Crystal; Symmetry; System; Method; Mean atomic volume [Å³/atom]; experimental value
RbSc2TlSe4; P-6m2; -; PET-OMAD-S (machine-learned potential); 25.7; -
SrCd2As2; P-3m1; -0.8% strain applied along the [0001] axis; SevenNet-0 (machine-learned potential); 26.6; -
Mo4GeC2P; P-6m2; -; PET-OMat-S (machine-learned potential); 13.0; -
Hf5Bi4; I4/m; -; MACE-MPA-0 (machine-learned potential); 26.0; -
Zn2Ge3O8; C2/m; -; PBEsol; 10.4; Zn2Ge3O8 (P4332): volume = 10.65 Å³/atom (diffraction)
PdCrSe4; P2/m; spins antiparallel between neighbouring (001) planes; rev-vdW-DF2; 20.1; -
ordered Mg0.5Zn0.5S0.875Se0.125; P3m1; (10-10)-plane biaxial strain: +3%; PBEsol; 21.9; -
Ga3BN2Sb2; Pm; -; HSE06+D3(BJ); 15.8; -
Na2H16SO12; P-1; +0.75% biaxial strain in the (001) plane; PET-OMat-S+D3(BJ) (machine-learned potential); 8.6; unstrained Na2H16SO12 (P-1): volume = 8.45 Å³/atom (293 K, diffraction)
Nb2MoO8; Cmm2; -2.4% strain applied along the [010] axis; r²SCAN; 13.9; -
Sc3TiSn2N2; P3m1; -; r2SCAN+SOC; 16.2; -
TiNiSi2; Pmn21; -; PBEsol; 12.7; -
HfNi2Ru4Zn; Amm2; (001)-plane biaxial strain: -2.25%; r²SCAN; 13.4; -
Co2Au10InSn3; Cm; FM ordering; PBEsol; 17.5; -
La2Co2SiGeP2; P21/m; no spin; r²SCAN; 19.3; -
TaNbO5; Pm; -; r²SCAN; 13.8; -